- K3B6O10Br in R3m: r2SCAN highest lattice vibrational frequency 1461 cm-1, highest LO phonon frequency at Γ 1436 cm-1, average phonon frequency 581 cm-1, Debye temperature Θ_D based on the mean phonon frequency ⟨ω⟩ 1114 K, largest gap in the vibrational density of states (VDOS) 118 cm-1, ZPE 108.0 meV atom⁻¹
- ordered Ba0.5Sr0.5F2 in P4/mmm: r2SCAN highest lattice vibrational frequency 365 cm-1, highest LO phonon frequency at Γ 365 cm-1, average phonon frequency 197 cm-1, Debye temperature Θ_D based on the mean phonon frequency ⟨ω⟩ 377 K, largest gap in the vibrational density of states (VDOS) 19 cm-1, ZPE 36.6 meV atom⁻¹
- CaIrO3 in Pnma: r2SCAN (remark: may be too low, without LO-TO splitting) highest lattice vibrational frequency 619 cm-1
- Ca3Al2Ge3O12 in Ia-3d: r2SCAN highest lattice vibrational frequency 845 cm-1, average phonon frequency 413 cm-1, Debye temperature Θ_D based on the mean phonon frequency ⟨ω⟩ 792 K, largest gap in the vibrational density of states (VDOS) 80 cm-1, ZPE 76.8 meV atom⁻¹, c_V(298 K) 0.611 J/g·K
- Mg4MnTe5 in I-4: r²SCAN+rVV10 highest lattice vibrational frequency 283 cm-1, highest LO phonon frequency at Γ 282 cm-1, average phonon frequency 153 cm-1, Debye temperature Θ_D based on the mean phonon frequency ⟨ω⟩ 294 K, largest gap in the vibrational density of states (VDOS) 61 cm-1, ZPE 28.5 meV atom⁻¹
- V(BF4)2 in C2/m: r²SCAN+U+rVV10 highest lattice vibrational frequency 1335 cm-1, highest LO phonon frequency at Γ 1333 cm-1, average phonon frequency 457 cm-1, Debye temperature Θ_D based on the mean phonon frequency ⟨ω⟩ 876 K, largest gap in the vibrational density of states (VDOS) 171 cm-1, ZPE 84.9 meV atom⁻¹
- Cs2CuNbSe4 in Fddd: r²SCAN+rVV10 highest lattice vibrational frequency 337 cm-1, highest LO phonon frequency at Γ 337 cm-1, average phonon frequency 127 cm-1, Debye temperature Θ_D based on the mean phonon frequency ⟨ω⟩ 243 K, largest gap in the vibrational density of states (VDOS) 71 cm-1, ZPE 23.5 meV atom⁻¹
- RbPdAlF6 in Pnma: r2SCAN highest lattice vibrational frequency 704 cm-1, highest LO phonon frequency at Γ 704 cm-1, average phonon frequency 281 cm-1, Debye temperature Θ_D based on the mean phonon frequency ⟨ω⟩ 540 K, largest gap in the vibrational density of states (VDOS) 8 cm-1, ZPE 52.3 meV atom⁻¹
- ordered Ba3Sb0.5P1.5 in P2_1/m: r²SCAN+rVV10 highest lattice vibrational frequency 250 cm-1, highest LO phonon frequency at Γ 247 cm-1, average phonon frequency 109 cm-1, Debye temperature Θ_D based on the mean phonon frequency ⟨ω⟩ 209 K, largest gap in the vibrational density of states (VDOS) 26 cm-1, ZPE 20.3 meV atom⁻¹
- tetragonal Ru2Si3 in P-4c2: r2SCAN highest lattice vibrational frequency 529 cm-1, average phonon frequency 271 cm-1, Debye temperature Θ_D based on the mean phonon frequency ⟨ω⟩ 519 K, largest gap in the vibrational density of states (VDOS) 53 cm-1, ZPE 50.4 meV atom⁻¹, c_V(298 K) 0.372 J/g·K [measured: Ru2Si3 (phase not stated): Debye temperature = 435 K (1.5 to 5 K)]
- MgMnSe2 in R3m: r²SCAN+rVV10 highest lattice vibrational frequency 327 cm-1, highest LO phonon frequency at Γ 325 cm-1, average phonon frequency 173 cm-1, Debye temperature Θ_D based on the mean phonon frequency ⟨ω⟩ 331 K, largest gap in the vibrational density of states (VDOS) 32 cm-1, ZPE 32.1 meV atom⁻¹
- PdIn6Ga2O8 in Fm-3m: r2SCAN highest lattice vibrational frequency 629 cm-1, average phonon frequency 284 cm-1, Debye temperature Θ_D based on the mean phonon frequency ⟨ω⟩ 545 K, largest gap in the vibrational density of states (VDOS) 14 cm-1, ZPE 52.8 meV atom⁻¹, c_V(298 K) 0.333 J/g·K
- HfO2 in Pbca: r2SCAN highest lattice vibrational frequency 797 cm-1, highest LO phonon frequency at Γ 797 cm-1, average phonon frequency 368 cm-1, Debye temperature Θ_D based on the mean phonon frequency ⟨ω⟩ 705 K, largest gap in the vibrational density of states (VDOS) 0 cm-1, ZPE 68.4 meV atom⁻¹ [measured: HfO2 (P21/c): Debye temperature = 484 K (polycrystal, from elastic constants, from sonic-resonance elastic moduli)]
- Rb2MoO3(SeO3) in Pnma: r2SCAN highest lattice vibrational frequency 949 cm-1, average phonon frequency 321 cm-1, Debye temperature Θ_D based on the mean phonon frequency ⟨ω⟩ 616 K, largest gap in the vibrational density of states (VDOS) 150 cm-1, ZPE 59.7 meV atom⁻¹, c_V(298 K) 0.444 J/g·K
- MgSnTeO6 in P-31c: r2SCAN highest lattice vibrational frequency 734 cm-1, highest LO phonon frequency at Γ 734 cm-1, average phonon frequency 401 cm-1, Debye temperature Θ_D based on the mean phonon frequency ⟨ω⟩ 770 K, largest gap in the vibrational density of states (VDOS) 44 cm-1, ZPE 74.6 meV atom⁻¹
- Ba2EuTaO6 in R-3: r2SCAN highest lattice vibrational frequency 794 cm-1, average phonon frequency 265 cm-1, Debye temperature Θ_D based on the mean phonon frequency ⟨ω⟩ 508 K, largest gap in the vibrational density of states (VDOS) 109 cm-1, ZPE 49.2 meV atom⁻¹, c_V(298 K) 0.300 J/g·K